Within r²SCAN+SOC, Mo5TaV2 [I4/mmm, tetragonal] is found to have an average volume per atom of 15.2 Å³/atom.
When unstrained Pt3Ti (Pm-3m) is measured, the volume is 14.80 Å³/atom (diffraction). Within HSE, L12 Pt3Ti [Pm-3m, cubic] (+1% axial strain in the [111] direction) is found to have an average volume per atom of 15.0 Å³/atom.
Within r²SCAN, double perovskite strontium aluminum niobate (+0.8% axial strain in the [110] direction) is found to have an average volume per atom of 11.9 Å³/atom.
Within GGA-PBEsol, LaScPt2Zn [I-4m2] (+1.5% biaxial strain in the (001) plane) is found to have an average volume per atom of 20.5 Å³/atom.
PbSn4 [I4/m, tetragonal] was studied in HSE, where its average volume per atom equals 28.0 Å³/atom.
Within HSE, BGaInP3 [P63mc, hexagonal] (under biaxial strain of -1% in the (0001) plane) is found to have an average volume per atom of 18.6 Å³/atom.
TaNbSiGe [Pmm2] was studied in PET-MAD-S 1.6 (machine-learned potential), where its average volume per atom equals 16.3 Å³/atom.
Within r²SCAN, ordered VW0.5Mo0.5 [Fm-3m, cubic] is found to have an average volume per atom of 14.3 Å³/atom.
Within GGA-PBEsol, K2MoOBr5 [I4mm] is found to have an average volume per atom of 29.4 Å³/atom.
ordered Zn0.5Cd0.5At2 [P2221, orthorhombic] was studied in r²SCAN, where its average volume per atom equals 44.3 Å³/atom.
Within PET-OMat-S (machine-learned potential), ordered Mg0.5Cd0.5Se0.5Te0.5 [R3m, rhombohedral] (P = 2 GPa) is found to have an average volume per atom of 30.2 Å³/atom.
Experimentally, unstrained Zr2Si (I4/mcm) has a volume of 19.39 Å³/atom (diffraction). Within PET-OMat-S (machine-learned potential), dizirconium silicide [I4/mcm, tetragonal] (under biaxial strain of -0.8% in the (001) plane) is found to have an average volume per atom of 19.3 Å³/atom.
Within DFT-LDA, YOI [R-3m] is found to have an average volume per atom of 22.0 Å³/atom.
Measurements on unstrained SiC (R3m) find a volume of 10.34 Å³/atom (diffraction). 4H-silicon carbide [P63mc, hexagonal] (under biaxial strain of -1% in the (10-10) plane) was studied in PET-MAD-S 1.6 (machine-learned potential), where its average volume per atom equals 10.2 Å³/atom.
Within MACE-MPA-0 (machine-learned potential), MoPd3 [R-3m, rhombohedral] is found to have an average volume per atom of 15.4 Å³/atom.
Within MACE-MPA-0 (machine-learned potential), CsH2NaPd [I4mm, tetragonal] (under biaxial strain of +1.5% in the (001) plane) is found to have an average volume per atom of 23.3 Å³/atom.
In the lab, unstrained IrV (P4/mmm) shows a volume of 14.00 Å³/atom (diffraction). Within OFR2, L10 IrV (under biaxial strain of -0.5% in the (100) plane) is found to have an average volume per atom of 13.4 Å³/atom.
Ca4La4IrRu [I4/mmm] (+1% biaxial strain in the (001) plane) was studied in HSE, where its average volume per atom equals 37.2 Å³/atom.
Within PET-MAD-S 1.6 (machine-learned potential), GaBNP [P3m1] (at 4 GPa) is found to have an average volume per atom of 11.5 Å³/atom.
Within HSE, CuFr2I6Mo [Fm-3m, cubic] (P = 1 GPa) (remark: not the ground state) is found to have an average volume per atom of 37.2 Å³/atom.
Within vdW-DF3-opt2, CoGaGe [F-43m, cubic] is found to have an average volume per atom of 14.7 Å³/atom.
Within AM05, Ba3La [Fm-3m] is found to have an average volume per atom of 51.4 Å³/atom.
Within GGA-PBEsol, Ag3As2AuBa4P2 [Imm2, orthorhombic] (remark: doubtful: it relaxed to a cell whose proportions differ from the given one's by over 8%) is found to have an average volume per atom of 25.8 Å³/atom.
Within GGA-PBEsol, sodium hydrosulfide [C2, monoclinic] is found to have an average volume per atom of 21.8 Å³/atom.